{"compound": "SrAuSi (strontium gold silicide)", "space_group": "P-6m2", "method": "DFT-LDA", "near-Fermi-level density of states (DOS, window half-width ≈ 0.2 eV) [states/eV per atom]": 0.540, "avg. Fermi velocity vF [10⁵ m/s]": 5.460}
{"compound": "IrNiCu intermetallic", "space_group": "I4mm", "system": "at 10 GPa", "method": "PET-OMat-S (machine-learned potential)", "cell volume per atom [Å³ per atom]": 12.0}
{"compound": "Te", "space_group": "P3_121", "system": "at 1 GPa", "method": "hybrid DFT (HSE06)", "calculated band gap [eV]": 0.67, "measured": "Te (P3221) at ambient pressure: band gap 0.33 eV"}
{"compound": "CaCdF4 (calcium cadmium fluoride)", "space_group": "I4_1/amd", "method": "DFT (r2SCAN)", "remark": "without LO-TO splitting", "ω_max(Γ) [cm^-1]": 401}